According to r2SCAN+rVV10, dolomite-type CaSn(BO3)2 has a m*_DOS,e of 0.72 m0, an electron effective mass in the lightest direction of 0.58 m0, an effective electron mass m_n* in the direction of largest mass of 1.25 m0, a vertical energy gap from the conduction band edge to the next band up of 2.72 eV, a hole DOS mass of 9.55 m0 and a lowest hole effective mass in any crystal direction of 2.42 m0.
According to r2SCAN, Cd2SiO4 in Fddd has a magnetic moment of 0.00 μB/atom.
According to r2SCAN, GaAs:Be ([Be] = 10^19.65 cm⁻³, growth temperature 850 °C, anion share 0.5) has a log10 of the hole concentration in cm⁻³ of 19.65 and a thermodynamic supersaturation of -0.541 eV.
At the r2SCAN+rVV10 level, KHf3Sb2 in P4/mmm shows a crystal density of 8.76 g cm⁻³, an atomisation energy per atom of 4.96 eV per atom and an electronic density of states at the Fermi level N(E_F) of 0.51 per eV per atom.
At the r2SCAN+U, scaled to measurement level, Cd(OH)2·2H2O in C2/m shows a r²SCAN+U emission energy E_em of Mn²⁺ of 1.72 eV.
According to BEEF-vdW, C54 TiSi2 in Fddd (compare: structure) has an E_f (BEEF-vdW) of -0.531 eV per atom, a BEEF-vdW ensemble spread in E_form of 0.237 eV per atom, an ensemble standard deviation of the energy relative to the lower-energy structure reported in its trial of 33 meV per atom and a fraction of the ensemble placing it below the lower-energy structure in its trial report of 41 %. When TiSi2 (Fddd) is measured, the formation enthalpy is -170 kJ/mol (give or take 0.029, by high-temperature calorimetry).
According to r2SCAN, the (0001) surface of Rb2Pt3Tl5 in R-3m has a surface energy per unit area of 0.09 J m⁻².
According to r2SCAN+rVV10, BaAgScTe3 in Cmcm has a calculated bandgap of 0.64 eV.
At the r2SCAN level, L12 TiRh3 shows a calculated bandgap of 0.00 eV. When it is measured, the band gap is 0 eV (a metal, no gap).
At the r2SCAN level, SrSiN2 in P2_1/c shows a r2SCAN high-frequency relative permittivity of 4.43.
At the r2SCAN+rVV10 level, the (100) surface of CaPtBi in F-43m shows a surface energy per unit area of 1.02 J m⁻².
At the r2SCAN level, a crystal of ZnO with lithium doping of 10^15 per cm³, thermally annealed at 1025 °C following 1100 °C growth at anion share 0.8 under hydrogen at 10^0 bar (remark: hydrogen from H2 or its compound with the anion, whichever gives it the lower chemical potential) shows a Fermi energy at 300 K of 0.293 eV and a base-10 logarithm of the equilibrium solubility in cm⁻³ of 20.86.